Computed values

antiperovskite Ca3SnO [Pm-3m] / DFT-PBE / formation enthalpy -1.63 eV/atom
FePtPd₂ [Fm3̄m] / EAM (force field) (remark: without LO-TO splitting) / highest-frequency Γ mode without LO–TO splitting 220 cm-1
W₃Mo₂ [Fmmm] / DFT-PBEsol / unit-cell edge length a 3.145 Å / b 4.452 Å / unit cell dimension c 22.25 Å / ρ_calc 15.85 g/cc / avg. NN distance rNN 2.718 Å
ErNbMo4 [F-43m], -2% uniaxial strain along [110] / DFT-PBEsol / ρ_calc 10.12 g/cc / avg. NN distance rNN 2.777 Å / min. Nb–1NN distance 3.069 Å / longest Nb bond length in the first coordination shell 3.274 Å / average lateral strain 0.838 %
trigonal K₃NaCr₂O₈ / DFT-PBEsol / unit-cell edge length a 5.823 Å / unit cell dimension c 7.485 Å / ρ_calc 2.813 g/cc / avg. NN distance rNN 1.915 Å [experimental value: a = 5.858, c = 7.523 Å (diffraction), density 2.767 g/cm³ (hexagonal)]
AlCu [R-3m] / PBE+D3 (remark: doubtful: it includes the strain energy of another functional's geometry) / energy relative to the P1̄ phase 62.82 meV atom⁻¹
HfTiCl8 [P2], +1.5% uniaxial strain along [001] / optB88-vdW / cell volume per atom 25.8 A^3/atom
kesterite Cu₂ZnSnSe₄ [I4̄], +2% biaxial strain in the (001) plane, other dimensions held / PET-OMat-S+D3(BJ) (machine-learned potential) / total energy per atom referenced to zero strain 7.414 meV atom⁻¹ / average in-plane normal stress (+ tensile, − compressive) 2.477 GPa
MnNi₆Al [P4/mmm] / DFT-PBE / electronic DOS in a window of about ±0.2 eV centered on the Fermi energy 0.845 states/eV per atom / spin polarization near EF -28.98 % / maximum local spin moment 3.220 Bohr magnetons
PbHfNP, 2D slab, -3% biaxial strain in its plane / DFT-PBEsol / electronic DOS in a window of about ±0.2 eV centered on the Fermi energy 0.489 states/eV per atom
Si₆CGe₅ [P3m1], +3% biaxial strain in the (0001) plane, other dimensions held / DFT (LDA) / electronic DOS in a window of about ±0.4 eV centered on the Fermi energy 0.075 states/eV per atom
WO₃ [P4/nmm] / PET-OMAD-S (machine-learned potential) / cell volume per atom 13.9 A^3/atom [experimental value: volume 13.83 Å³/atom (diffraction)]
wurtzite MgO [P6₃mc] / DFT (LDA) / energy relative to the P42/mnm phase -32.23 meV atom⁻¹
MnTa [Pmmn] / revPBE (remark: not the ground state) / net magnetic moment μ 1.22 μB/atom
CaCu₂ZrSn₂ [R3m] / SevenNet-l3i5 (machine-learned potential) / formation enthalpy -0.41 eV/atom
NbMo₂ReS₈, 2D slab / hybrid DFT (HSE06) / ionization potential (IP) 6.02 eV
Cs₂K₃NaO₂Te [P4̄m2] / DFT-PBEsol (remark: doubtful: the gap is so narrow that the bands may be inverted) / conduction-band effective mass 0.32 mₑ
Zr₄AlN₃ [P6₃/mmc], at 2.5 GPa / DFT (LDA) / electronic DOS in a window of about ±0.4 eV centered on the Fermi energy 0.252 states/eV per atom
Ba₂PbTiO₆ [Pmm2], -2.4% uniaxial strain along [100] / DFT-PBEsol / calculated Eg^dir 0.989 eV
Au₃CuSn₄ [P2/m] / DFT (r2SCAN) (remark: doubtful: it includes the strain energy of another functional's geometry) / formation enthalpy -0.10 eV/atom
L12 Fe₃Ge / WC / net magnetic moment μ 1.56 μB/atom [experimental value: saturation moment per atom 1.65 μB (cubic L1_2 (ε1), 0 K)]
Zn₂CdO₃ [Cmc2₁], +1% biaxial strain in the (001) plane / PET-OMat-S+D3(BJ) (machine-learned potential) (remark: without LO-TO splitting) / highest-frequency Γ mode without LO–TO splitting 511 cm-1
Cu₂GeP₂Cl₂ [Fmm2] / PET-OMat-S (machine-learned potential) / formation enthalpy -0.20 eV/atom
BP [Fmm2] / AM05 (remark: doubtful: it includes the strain energy of another functional's geometry) / total energy per atom referenced to the wurtzite (B4) structure 457.9 meV atom⁻¹